First-principles data

| Formula | Space group | System | Theory | Result | expt. |
|---|---|---|---|---|---|
| Ba3ZnSe4 | #167 | uniaxial strain ε = +1.6% along [0001] | HSE06 | theoretical band gap 2.69 eV | - |
| MgZnS2 | #156 | - | SCAN+rVV10 | hole mass (harmonic mean over directions) 0.557 m_e | - |
| BaYb2NiO5 | #71 | uniaxial strain ε = +1.5% along [001] | HSE06 | volume 13.1 Å³ per atom | unstrained BaYb2NiO5 (Immm): volume 13.11 Å³/atom (diffraction) |
| SnSiAs2 | #122 | - | HSE06 | density of states within about 0.2 eV of the Fermi level 0.050 states/eV per atom | - |
| Fe3Al2Si | P-3m1 | - | r2SCAN+SOC | net moment 0.01 μB per atom | - |
| In7N3Sb2As2 | #1 | - | HSE06 | theoretical band gap 0.00 eV | - |
| Hf5Ge3 | #193 | - | r2SCAN | lattice constant a 7.943 Å; lattice constant c 5.524 Å; density 12.22 g/cm³; mean distance to the nearest neighbour 2.728 Å; shortest distance from Ge to its first shell of neighbours 2.717 Å; longest distance from Ge to its first shell of neighbours 3.276 Å | a = 7.938, c = 5.549 Å |
| CsHgN3O6 | R3 | - | LDA | hole mass (harmonic mean over directions) 1.306 m_e | - |
| Hf2MoS6 | #148 | under 2 GPa | rev-vdW-DF2 | volume 19.4 Å³ per atom | - |
| NaAlSiSe4 | #82 | - | vdW-DF2 | mean electron mass 0.30 electron masses | - |
| Mn2Ga3 | #164 | -3.6% (0001) biaxial strain | MS2 | density of states within about 0.2 eV of the Fermi level 0.632 states/eV per atom; spin polarisation near the Fermi level 25.20 %; largest spin moment on one atom 1.783 μB | - |
| Ni3Pd2CuSn2 | Pm | - | HSEsol | theoretical band gap 0.00 eV | - |